First-principles data

At the HSE03 level, Cd substituting for Au in RbAu [Pm-3m] (1 in 16) shows a maximum spin magnetic moment on a single atom of 0.014 μB.
At the PBEsol level, rhombohedral perovskite lanthanum orthochromite shows a maximum spin magnetic moment on a single atom of 2.529 μB. In the lab, LaCrO3 (Pnma) shows an ordered moment of 2.8 μB (powder, for Cr, neutron diffraction).